Computed values

Formula, Space group, Case, Method, Remark, Volume [A^3/atom], expt.
Hg1 Pb1 Se1 Te1, "R3m, rhombohedral", -, DFT (PBEsol), -, 36.0, -
Al1 Cu2 Ti1, "P6_3/mmc, hexagonal", +1.5% biaxial strain parallel to (0001), DFT (PBEsol), -, 14.0, unstrained Al1 Cu2 Ti1 (Fm-3m): volume = 13.66 Å³/atom (diffraction)
V3FeAl2C2, P3m1, -, r2SCAN meta-GGA, -, 11.6, -
Ti2SC MAX phase, -, -, r2SCAN meta-GGA, -, 12.5, volume = 12.49 Å³/atom (diffraction)
Ti1 W2, "P6_3/mmc, hexagonal", -, DFT (PBEsol), -, 16.9, -
Ba6 S1 Se3 Te2, "C2/m, monoclinic", -, HSE06 hybrid DFT, -, 38.2, -
TiCu2Zn, P4/mmm, -, DFT (PBEsol), -, 13.0, -
NiAgGa4, P4/mmm, -, DFT (PBEsol), -, 16.6, -
Cu8 In3 Sn1, "R3m, rhombohedral", -, r2SCAN meta-GGA, -, 14.7, -
Cu2 O2 Sr1, "I4_1/amd, tetragonal", -2% biaxial strain parallel to (100), HSE06 hybrid DFT, -, 14.6, -
tetragonal perovskite SrZrO3, -, P = 6 GPa, DFT-LDA, -, 13.0, SrZrO3 (Pnma) at ambient pressure: volume = 13.79 Å³/atom (diffraction)
Ba4Sb2S, I4/mmm, -, r2SCAN meta-GGA, -, 43.9, -
Mn4 Ni3 Pd2 Pt1, "P4mm, tetragonal", -, r2SCAN meta-GGA, -, 13.5, -
Mg1 N1 Sc2, "P6_3/mmc, hexagonal", -3% biaxial strain parallel to (0001), MACE-MPA-0 (machine-learned potential), -, 17.1, -
Ag2 Ca1, "P6/mmm, hexagonal", -, mBEEF, -, 24.3, Ag2 Ca1 (Imma): volume = 23.05 Å³/atom (diffraction)
Al5 Mn1 Ni2, "I4/mmm, tetragonal", -, SOGGA, -, 12.9, -
ordered VS0.5Se1.5, "Pmn2_1, orthorhombic", +3% biaxial strain parallel to (001), rev-vdW-DF2, -, 19.9, -
CdSn3S3Te, R3m, -, N12, -, 31.5, -
ordered In0.875Ga0.125As0.625Sb0.375, "R3m, rhombohedral", -, r2SCAN meta-GGA, -, 30.2, -
As2 Ga7 P2 Sb3, "R3m, rhombohedral", -, DFT (PBEsol), -, 24.4, -
Ga1 Ni1 Zr4, "P4/mcc, tetragonal", P = 12 GPa, PET-OMat-S (machine-learned potential), -, 17.6, -
F3 La1, "P6_3/mmc, hexagonal", [0001] axis strained uniaxially by +2%, DFT (PBEsol), -, 13.6, unstrained F3 La1 (P63/mmc): volume = 13.70 Å³/atom (diffraction)
In1 Sc2 Te1, "R3m, rhombohedral", -, r2SCAN meta-GGA, -, 25.6, -
C14H8AuSb6O2, "P-1, triclinic", P = 3 GPa, rVV10, -, 13.3, -
ordered CdS0.2Se0.6Te0.2, "R3m, rhombohedral", -, r2SCAN meta-GGA, -, 23.5, -
Mn1 Ni4 Pd3, "I4/mmm, tetragonal", -, HSE06 hybrid DFT, -, 13.6, -
K1 Nb3 O9 Rb2, "P3m1, trigonal", -, HSE06 hybrid DFT, -, 13.4, -
P1 Ta1, "I4_1md, tetragonal", [001] axis strained uniaxially by -1%, DFT-LDA, -, 15.1, -
C14H9I, "Pnma, orthorhombic", P = 3 GPa, PET-OMAD-S+D3(BJ) (machine-learned potential), doubtful: it relaxed to a cell whose proportions differ from the given one's by over 8%, 9.1, "C14H9I (Pnma) at ambient pressure: volume = 11.48 Å³/atom (293 K, diffraction)"
Sc2Ag, I4/mmm, -, r2SCAN meta-GGA, -, 22.0, -
Cr2 Ni2 Pd1 Pt1, "P4/mmm, tetragonal", -, r2SCAN meta-GGA, not the ground state; doubtful, 12.3, -
Mg1 Na2 S3 Se1 Zr1, "P1, triclinic", -, PET-OMAD-S (machine-learned potential), -, 20.5, -